Task: estimate the r2SCAN result for orthorhombic Mn3Zn2Ge5 [Amm2].
Answer: magnetic moment per atom 0.0 μB per atom

Q: What does HSE06 give for rhombohedral Ni3IrO6 [R3]?
A: The formation energy is -1.1 eV atom⁻¹.

Task: estimate the r2SCAN+rVV10 result for a monoclinic Zr3P6O17F8(001) slab [P21/m].
Answer: specific surface energy 0.1 J m-2

Q: What does r2SCAN+rVV10 give for Sn(OH)Br [P212121]?
A: The formation energy is -1.1 eV atom⁻¹.

Q: What does r2SCAN give for monoclinic Cs4NaAgBi2 [C2/m]?
A: The volume per atom is 47 Å³/atom.

Q: What does r2SCAN+U+rVV10 give for monoclinic Co2Sb2O5 [P21/c]?
A: The volume per atom is 15 Å³/atom.

Q: What does HSE06 give for orthorhombic B6O3N4 [Fdd2]?
A: The computed bandgap energy is 5.8 eV.

Q: What does HSE06 give for rhombohedral NaMgAlIrO6 [R3]?
A: The computed E_g (direct) is 1.46 eV.

Q: What does r2SCAN+rVV10 give for SnNbO3 [Ima2]?
A: The maximum atomic magnetic moment μ_max is 0.12 μ_B, the saturation magnetic polarisation J_s is 0.04 T and the Fermi-level spin polarization magnitude is 65 %.

Q: What does r2SCAN+rVV10 give for trigonal LiZn2ScS4 [P3m1]?
A: The magnetic moment per atom is 0.0 μB per atom.

Task: estimate the r2SCAN+rVV10 result for an orthorhombic CsBi(102) slab [P212121].
Answer: specific surface energy 0.3 J m-2

Task: estimate the r2SCAN result for TaCO4 [P21/c].
Answer: magnetic moment per atom 0.0 μB per atom

Task: estimate the r2SCAN result for monoclinic MnOs2O6 [C2/m].
Answer: magnetic moment per atom 0.0 μB per atom

Task: estimate the PBEsol+DMFT at 600 K with a fixed double counting result for hexagonal TiTa4Se5S3 [P63mc] (double counting: fixed, bands: pbesol, kelvin: 600).
Answer: magnetic-ion character at the poorer band edge in DMFT, set to 0 if gapless or if a wide band determines the gap 0.00 %

Task: estimate the r2SCAN result for baddeleyite-type TiO2 [P21/c].
Answer: volume per atom 10 Å³/atom
In the lab, it shows a volume of 8.68 Å³/atom (diffraction).

Q: What does r2SCAN give for monoclinic Y2Ti2O7 (yttrium dititanate) [P21]?
A: The formation energy is -3.7 eV atom⁻¹.
In the lab, Y2Ti2O7 (Fd-3m) shows a formation enthalpy of -3870 kJ/mol, or -3.65 eV/atom (powder, 298.15 K, oxide melt solution calorimetry).

Q: What does r2SCAN give for hexagonal Y7Ge [P63/mmc] (remark: the magnetic order is undecided)?
A: The magnetic moment per atom is 0.2 μB per atom.

Q: What does r2SCAN give for monoclinic calcium carbide-III?
A: The bulk modulus is 59 GPa.
In experiments on CaC2 (CaC2-I, tetragonal, I4/mmm), the bulk modulus is 62 GPa (powder, in situ high-pressure XRD).

Task: estimate the r2SCAN+rVV10 result for a cubic Au3TaSe4(100) slab [P-43m] (remark: may be polar).
Answer: specific surface energy 0.5 J m-2

Q: What does r2SCAN+rVV10 give for SnMoO4 [P213]?
A: The volume per atom is 16 Å³/atom.

Q: What does r2SCAN+U give for trigonal Fe2O3 (ferric oxide) [P-31c]?
A: The magnetic moment per atom is 1.0 μB per atom.
In experiments on Fe2O3 (γ, Fd-3m), the saturation moment per atom is 0.46 μB (extrapolated to 0 K).

Q: What does r2SCAN give for orthorhombic V2P (divanadium phosphide) [Amm2]?
A: The magnetic moment per atom is 0.0 μB per atom.

Task: estimate the r2SCAN+DMFT at 600 K with a fixed double counting result for rhombohedral MnZn2As2 [R-3m] (double counting: fixed, bands: r2scan, kelvin: 600).
Answer: magnetic-ion character at the poorer band edge in DMFT, set to 0 if gapless or if a wide band determines the gap 0.00 % and site-averaged persistent magnetic moment μ_Mn in DMFT 4.28 μ_B

Task: estimate the r2SCAN result for tetragonal GeRu2O6 [P42/mnm].
Answer: maximum atomic magnetic moment μ_max 0.98 μ_B, saturation magnetic polarisation J_s 0.00 T and E(lowest non-FM order) − E(FM) -205 meV per magnetic atom